Calculated properties

orthorhombic As2Se3 (Pnma)
functional: rVV10
density: 4.982 g/cm³
mean distance to the nearest neighbour: 2.504 Å
lattice constant a: 12.15 Å
lattice constant b: 3.818 Å
lattice constant c: 11.12 Å
mean distance from the Se site to its first shell of neighbours: 2.578 Å
experiment: As2Se3 (amorphous): density = 4.61 g/cm³ (298 K)

Zn6S2TeSe3 (P1), +0.75% uniaxial strain along [001]
functional: PBEsol
remark: doubtful
static permittivity: 10

trigonal NaLiBe2As2 (P-3m1), with the lattice vectors of NaLiBe2P2
functional: HSE12s
calculated band gap: 1.8 eV

trigonal Sn4HfS4Se6 (P3m1)
functional: rVV10
elastic constant C13: 16.45 GPa
elastic constant C33: 34.29 GPa
elastic constant C44: 8.68 GPa
Poisson's ratio (Hill average): 0.273

tetragonal Pt2CoAl3 (P4/mmm), ε_[110] = -1.5%, uniaxial
functional: r2SCAN
lattice constant a: 2.809 Å
lattice constant c: 10.10 Å
density: 11.05 g/cm³
mean distance to the nearest neighbour: 2.553 Å
shortest distance from Co to its first shell of neighbours: 2.446 Å
longest distance from Co to its first shell of neighbours: 2.469 Å

rhombohedral Sr2AuO2Cl (R-3m), with the lattice vectors of Sr2AuO2Br
functional: r2SCAN
lowest optical phonon at the zone centre (negative if imaginary): 48.79 cm⁻¹
mean electronic relative permittivity: 3.442
long-wavelength refractive index (mean over directions): 1.855
birefringence (extraordinary less ordinary index): -0.019

tetragonal V2In (I4/mmm), biaxial ε_∥ = -3%, (001) plane
functional: PBEsol+DMFT
largest lasting moment of a d shell in the paramagnet: 0.235 μB
largest instantaneous moment of a d shell: 1.911 μB
mass enhancement of the quasiparticles: 1.349

cubic IrGa2 (Fm-3m)
functional: PBEsol
energy of formation: -0.4 eV/atom

triclinic TaNbW2Mo8 (P-1), biaxial ε_∥ = +1.2%, (100) plane
functional: r2SCAN
density of states within about 0.4 eV of the Fermi level: 0.474 states/eV per atom
mean in-plane stress, positive in tension: 4.989 GPa

rhombohedral YGaF6 (R-3)
functional: PBEsol
remark: without LO-TO splitting
top optical phonon: 629 cm-1

hexagonal PtB3 (P-6m2)
functional: r2SCAN
density of states within about 0.2 eV of the Fermi level: 0.287 states/eV per atom
mean Fermi velocity: 6.182 10⁵ m/s
Drude plasma energy (mean over directions): 6.370 eV
Drude plasma energy (in the basal plane): 4.967 eV
Drude plasma energy (along c): 8.509 eV
resistivity times mean free path, ρλ (mean over directions): 9.096 10⁻¹⁶ Ω m²

Ba2SrCl6 (P-62m), +4.5% shear strain between [1-100] and [0001]
functional: r2SCAN
calculated smallest direct gap: 4.851 eV

Al2Si2O7 (C2/m)
functional: mBJ
mean electron mass: 0.47 m_e

monoclinic Ti2N2O (C2/m), with the lattice vectors of Hf2N2O
functional: r2SCAN+D3(BJ)
calculated smallest direct gap: 1.722 eV

TiSe2 (P21/c)
functional: HSE06
calculated band gap: 0.5 eV
experiment: TiSe2 (1T, normal state (1x1x1), P-3m1): band gap = 0.08 eV (300 K, ARPES)

Cs3LaLu2S6 (Cm)
functional: PBEsol
static permittivity: 13